| formula | space group | system | theory | remark | result | lab value |
|---|---|---|---|---|---|---|
| rutile nickel difluoride | - | neutral F_i center, 24-atom cell | PBE0 | doubtful | computed widest gap near the Fermi level 2.739 eV | undoped NiF2 (P42/mnm): band gap = 9.0 eV |
| orthorhombic magnesium germanium nitride | - | C_N center (site 2 of 2), 6.25% C | HSE06@PBE | - | computed widest gap near the Fermi level 1.952 eV; computed gap between filled and empty levels 1.939 eV; net spin moment of the cell 1 μB; largest spin moment on one atom 0.220 μB | MgGeN2 (Pna21): band gap = 4.28 eV (film, optical transmittance) |
| NiO | R-3m | Au substituting for Ni, 1 in 14 | HSE06 | - | computed widest gap near the Fermi level 1.746 eV; computed gap between filled and empty levels 0.000 eV; net spin moment of the cell 1 μB; largest spin moment on one atom 1.651 μB | undoped NiO (R-3m): band gap = 4.0 eV (powder, O K-edge x-ray emission and absorption) |
| ordered Si0.5Ge0.5 | P3m1, trigonal | Sn_Ge center (site 2 of 6), 1 in 18 | HSE06@PBE | - | computed widest gap near the Fermi level 0.845 eV; computed gap between filled and empty levels 0.845 eV | Si0.5Ge0.5 (alloy, amorphous): optical gap = 1.43 eV (film, hydrogenated a-Si,Ge:H, about 50 at.% Ge, magnetron sputtered, Tauc plot) |
| cubic boron phosphide | - | - | SCAN | - | computed widest gap near the Fermi level 1.526 eV; computed gap between filled and empty levels 1.526 eV | band gap = 2.0 eV (zinc blende) |
| ordered PbS0.125Se0.375Te0.5 | C2/m, monoclinic | Bi_Te center (site 2 of 2), 25% Bi | AM05 | - | computed widest gap near the Fermi level 0.223 eV; computed gap between filled and empty levels 0.000 eV | - |
| K4HgPAs | R3m, rhombohedral | - | PBEsol | - | computed widest gap near the Fermi level 0.866 eV; computed gap between filled and empty levels 0.866 eV | - |
| Rh2O3(II)-type aluminium oxide | - | neutral Va_O center (site 2 of 2), 40-atom cell | r²SCAN0 | - | computed widest gap near the Fermi level 5.634 eV; computed gap between filled and empty levels 5.634 eV | undoped Al2O3 (hR10, R-3c): band gap = 8.7 eV (ceramic, >99% purity) |
| ordered Mg0.2Cd0.8Se0.6Te0.4 | Cm, monoclinic | neutral Va_Te center (next to 4 Cd), 30-atom cell | PBE0@PBE | - | computed widest gap near the Fermi level 2.695 eV; computed gap between filled and empty levels 2.695 eV | - |
| ordered Mg0.6Zn0.4O | R-3m, rhombohedral | neutral Mg_Zn center, 40-atom cell | PBE0 | - | computed widest gap near the Fermi level 5.185 eV; computed gap between filled and empty levels 5.185 eV | - |
| InGa5N6 | P3m1, trigonal | neutral Va_Ga center (site 5 of 5), 36-atom cell | PBE | - | computed widest gap near the Fermi level 0.266 eV; computed gap between filled and empty levels 0.000 eV | - |
| ordered Hf0.5Zr0.5O2 | P21/c, monoclinic | neutral Zr_Hf center, 36-atom cell | PBEsol | - | computed widest gap near the Fermi level 3.618 eV; computed gap between filled and empty levels 3.618 eV | - |
| Y2TaNbO8 | C2 | - | HSE06@PBE | - | computed widest gap near the Fermi level 5.689 eV; computed gap between filled and empty levels 5.689 eV | - |
| ordered Mg0.4Zn0.6O | Cm, monoclinic | Ag_Zn center (site 3 of 3), 1 in 9 | PBEsol+D3(BJ) | doubtful: the moment doesn't fit the electron count, so bands are partly filled on this k-mesh | computed widest gap near the Fermi level 1.019 eV; computed gap between filled and empty levels 0.000 eV | Mg0.4Zn0.6O (alloy, wurtzite, P63mc): optical gap = 4.35 eV (film, 298 K, approximate, excitonic absorption edge, barrier layers, optical transmittance) |
| ordered In0.4Al0.6Sb | Cm, monoclinic | Ga_In center (site 1 of 2), 1 in 6 | PBE+D3 | - | computed widest gap near the Fermi level 0.462 eV; computed gap between filled and empty levels 0.462 eV | - |
| MgZnO2 | R-3m | - | PBE | - | computed widest gap near the Fermi level 2.420 eV; computed gap between filled and empty levels 2.420 eV | Mg0.5Zn0.5O (alloy): band gap = 4.5 eV (film) |